Calculations on rhombohedral sodium hydrogen difluoride (space group R-3m) with PBE+D4 (remark: without LO-TO splitting) yield a top optical phonon of 1583 cm-1. Experiment gives it a highest zone-centre phonon of 1500 cm⁻¹ (A2u, HF2 asymmetric stretch, broad band, vibrational and neutron spectroscopy).
Calculations on orthorhombic AlInSb2 (space group Pmn21) (ε_biax = +1.5% in the (100) plane, all other strains zero) with SevenNet-l3i5 (machine-learned potential) yield a lowest optical phonon at the zone centre (negative if imaginary) of 32.14 cm⁻¹.
With r2SCAN meta-GGA, we obtain for SrV2F10 (space group C2) a largest spin moment on one atom of 0.960 μB.
With DFT-LDA, we obtain for a sheet of Pb3BiSb5Te12 an electron affinity of 4.68 eV.
Calculations on dyscrasite (Ag3Sb) (space group Pmm2) with DFT-LDA (remark: doubtful: it includes the strain energy of another functional's geometry) yield an energy of formation of 0.10 eV/atom. Experiment gives it a formation enthalpy of 0.841 kJ/mol (298.15 K, solid-state galvanic cell).
With DFT-LDA, we obtain for monoclinic Nb2S8TiV (space group Cm) a density of states within about 0.4 eV of the Fermi level of 0.498 states/eV per atom and a largest spin moment on one atom of 0.001 μB.
Calculations on hexagonal HfMoN2 (space group P-6m2) (3 GPa) with DFT (PBEsol) yield a change in volume of -0.936 %.
Calculations on CaCl2 (space group R-3m) with r²SCAN+D3(BJ)-ATM yield a volume of 27.5 Å³/atom. Measurements on CaCl2 (Pnnm) find a volume of 28.09 Å³/atom (diffraction).